Simulation summary

compound  space group  system  observed  functional  remark  result
Cu2CoI4  I-42m  -  -  HISS  -  hole mass (harmonic mean over directions) 0.801 m_e; largest spin moment on one atom 2.691 μB
LiLa2AuO2Se2  P-4m2  +2.4% biaxial strain parallel to (001), zero out-of-plane strain  -  vdW-DF-C09  -  energy relative to the unstrained cell 13.02 meV/atom; mean in-plane stress, positive in tension 4.280 GPa
SnCl3  C2/m  at 8 GPa  -  HSE06+D3  doubtful: the cells may differ in a second way, such as a distortion that only some of them made, so their differences needn't come from the stated change  volume 22.7 Å³ per atom
CaY2O4  Cmcm  -  -  r2SCAN meta-GGA  -  lowest optical phonon at the zone centre (negative if imaginary) 33.11 cm⁻¹; mean electronic relative permittivity 3.845; long-wavelength refractive index (mean over directions) 1.961
LaY2Sn  P4/mmm  -  -  HSE06 hybrid DFT  doubtful  mean Fermi velocity 3.240 10⁵ m/s
CaS (calcium sulfide)  P63/mmc  uniaxially strained by -0.5% along [11-20]  unstrained CaS (Fm-3m): smallest direct gap 5.3 eV  DD-PBE0  -  calculated smallest direct gap 4.264 eV
15R-zinc sulfide  -  -  volume 19.85 Å³/atom (15-layer polytype, diffraction)  PET-MAD-S 1.6 (machine-learned potential)  -  volume 19.6 Å³ per atom
VRu3  Pm-3m  -  -  GGA-PBEsol  -  density of states within about 0.2 eV of the Fermi level 1.158 states/eV per atom; mean Fermi velocity 4.466 10⁵ m/s; shear modulus (Hill average) 152.3 GPa; Young's modulus (Hill average) 391.9 GPa; elastic constant C11 441.3 GPa; elastic constant C12 239.0 GPa
MgNb2B6  P6/mmm  -  -  PET-OMAD-S (machine-learned potential)  -  elastic constant C44 187.1 GPa; Poisson's ratio (Hill average) 0.176; longitudinal speed of sound in a polycrystal 9.148 km/s; transverse speed of sound in a polycrystal 5.734 km/s; elastic Debye temperature 899.5 K
NaCaLaBr6  P3  -2.25% biaxial strain parallel to (11-20)  -  GGA-PBEsol  -  static dielectric constant 11.6
YAlO3 (yttrium orthoaluminate)  R-3c  -  YAlO3 (P63/mmc): volume 12.34 Å³/atom (diffraction)  r2SCAN meta-GGA  -  volume 10.1 Å³ per atom
InAl2P2Sb  Cm  -  -  MS-B86bl  -  volume 25.2 Å³ per atom
FePt  P4/mmm  on the lattice of TaPt  unstrained FePt (P4/mmm): net moment 1.7 μB/atom  PBEsol+SOC  -  net magnetic moment 1.68 μB per atom
Pb2Zn3S2Te3  R3m  -  -  r2SCAN meta-GGA  -  volume 30.8 Å³ per atom
Hf4O2AsTe  P-6m2  -  -  optB88-vdW  -  density of states within about 0.2 eV of the Fermi level 0.587 states/eV per atom
NiCu3In2  P-3m1  +2.4% biaxial strain parallel to (10-10)  -  GGA-PBEsol  -  density of states within about 0.2 eV of the Fermi level 0.320 states/eV per atom; mean in-plane stress, positive in tension 3.207 GPa
ReVS3Se  P3m1  -  -  SCAN+rVV10  -  density of states within about 0.2 eV of the Fermi level 0.847 states/eV per atom
V2W  Fmmm  -  -  PBEsol+DMFT  -  largest lasting moment of a d shell in the paramagnet 0.200 μB; largest instantaneous moment of a d shell 1.848 μB; mass enhancement of the quasiparticles 1.215
In3GaN4  I-42m  +3% biaxial strain parallel to (001), zero out-of-plane strain  -  B3LYP  -  calculated smallest direct gap 0.976 eV
SrZnO2  Cmcm  -  -  r2SCAN meta-GGA  -  mean electron effective mass 0.33 electron masses
Sr2CuO4  I4/mmm  at 8 GPa  Sr2CuO4 (I4/mmm) at ambient pressure: a = 3.795, c = 12.507 Å (oxygen content 4-δ)  r2SCAN meta-GGA  -  lattice constant a 3.774 Å; lattice constant c 12.04 Å; density 5.865 g/cm³; mean distance to the nearest neighbour 2.040 Å; shortest distance from O to its first shell of neighbours 1.887 Å; longest distance from O to its first shell of neighbours 1.894 Å
TiOs2Si  Fm-3m  -  -  r2SCAN meta-GGA  -  density of states within about 0.2 eV of the Fermi level 0.018 states/eV per atom
2H-tungsten diselenide  P63/mmc  +4.5% biaxial strain parallel to (0001), zero out-of-plane strain  -  r2SCAN+rVV10  -  mean distance to the nearest neighbour 2.565 Å; shortest distance from Se to its first shell of neighbours 2.565 Å; longest distance from Se to its first shell of neighbours 2.565 Å
CsRbTe  F-43m  -  -  r2SCAN meta-GGA  -  lowest optical phonon at the zone centre (negative if imaginary) 60.03 cm⁻¹
Sr6ZrSe8  Fm-3m  at the lattice parameters of Ca6ZrSe8  -  HSE06 hybrid DFT  -  calculated band gap 2.46 eV
Gd3CsNa2S6  C2/m  -  -  HSE06 hybrid DFT  without LO-TO splitting  highest zone-center phonon frequency 280 cm⁻¹
KMg4Bi3  R-3m  -  -  GGA-PBEsol  -  volume 31.7 Å³ per atom
LiGaS2 (lithium thiogallate)  I-42d  -  LiGaS2 (orthorhombic Pna21): band gap 4.15 eV (single crystal, optical absorption)  r2SCAN+rVV10  -  calculated band gap 3.63 eV
MgAg2GeS4  I-4  -  -  GGA-PBEsol  -  volume 21.7 Å³ per atom
Se4O9  R-3  -1% biaxial strain parallel to (0001)  -  rVV10  -  volume 12.8 Å³ per atom
Cd3In2GaP3Se3  Cm  +1.6% biaxial strain parallel to (010), zero out-of-plane strain  -  HSE06 hybrid DFT  -  calculated smallest direct gap 1.202 eV; energy relative to the unstrained cell 5.909 meV/atom; mean in-plane stress, positive in tension 2.189 GPa
Cd2Hg2ZnSTe4  Cm  -  -  MACE-MPA-0 (machine-learned potential)  -  shear modulus (Hill average) 14.65 GPa; Young's modulus (Hill average) 38.83 GPa; highest zone-centre vibration of the computed cell 246.6 cm⁻¹; energy of mixing from Cd4ZnSTe4 and Hg4ZnSTe4 in the Cm structure 4.586 meV/atom; Poisson's ratio (Hill average) 0.326; longitudinal speed of sound in a polycrystal 3.026 km/s